DFT (PBEsol) gives beta-tin Si an average volume per atom of 15.0 Å3/atom. Measurements on Si (Fd-3m) find a volume of 20.02 Å³/atom (298 K, diffraction).

PET-MAD-S 1.6 (machine-learned potential) gives ordered TaGe0.5Si1.5 (No. 99) a Hill-averaged shear modulus GH of 129.2 GPa, a Hill-averaged Young's modulus of 302.3 GPa, an elastic tensor component C11 of 250.6 GPa, an elastic tensor component C12 of 104.0 GPa, an elastic tensor component C13 of 81.26 GPa and an elastic tensor component C33 of 349.6 GPa.

PET-OMat-S (machine-learned potential) gives Nb2CN (No. 156) an average volume per atom of 14.0 Å3/atom.

revTPSS gives CsI (No. 225) a polycrystalline Poisson's ratio ν (Hill average) of 0.289, a vL (polycrystal) of 1.935 km/s, a transverse acoustic velocity vT in polycrystalline form of 1.055 km/s and a θD^el of 89.23 K. When CsI (CsCl type, Pm-3m) is measured, the longitudinal speed of sound is 2.225 km/s (286 K, Hill average from single-crystal constants, ultrasonic pulse) and the transverse speed of sound is 1.276 km/s (286 K, Hill average of single-crystal elastic constants, ultrasonic pulse). When CsI (Pm-3m) is measured, the Poisson's ratio is 0.255 (298 K, adiabatic, Hill average of single-crystal elastic constants, ultrasonic) and the Debye temperature is 114 K (from elastic constants).

DFT (PBEsol) gives ordered ZnSe0.25Te0.75 (No. 115) a mass density of 5.665 g cm⁻³, a mean nearest-neighbour distance of 2.568 Å, an a-axis length of 4.226 Å, a c lattice constant of 11.87 Å and a mean Zn-site bond distance (CN = 4) of 2.583 Å.

rSCAN gives PbCl2 (No. 225) an effective mass of electrons of 0.47 m_0.

rigid-ion Morse (force field) predicts that antifluorite Li2O (-1% biaxial strain in the (001) plane) has an average volume per atom of 8.2 Å3/atom. In experiments on unstrained Li2O (Fm-3m), the volume is 8.22 Å³/atom (diffraction).

rev-vdW-DF2 predicts that antiperovskite Sc3InN (Pm-3m) has an average volume per atom of 17.5 Å3/atom. Experiment gives Sc3InN (Pm-3m) a volume of 17.60 Å³/atom (diffraction).

HSE06@PBE predicts that PbZn2S2Se (No. 119) has a computed band gap of 1.69 eV.

PET-OMAD-S (machine-learned potential) predicts that ordered SnSb0.75As0.25 (No. 221) has a Hill-averaged shear modulus GH of 26.72 GPa, a Hill-averaged Young's modulus of 69.45 GPa, a highest zone-center phonon frequency of the computed cell of 135.1 cm⁻¹, a polycrystalline Poisson's ratio ν (Hill average) of 0.300, a vL (polycrystal) of 3.645 km/s and a transverse acoustic velocity vT in polycrystalline form of 1.950 km/s.

DFT (PBEsol) gives BeZnS2 (No. 156) an effective mass of electrons of 0.50 m_0.

MEAM (force field) predicts that Co3NiAl4 (No. 229) has an average volume per atom of 11.7 Å3/atom.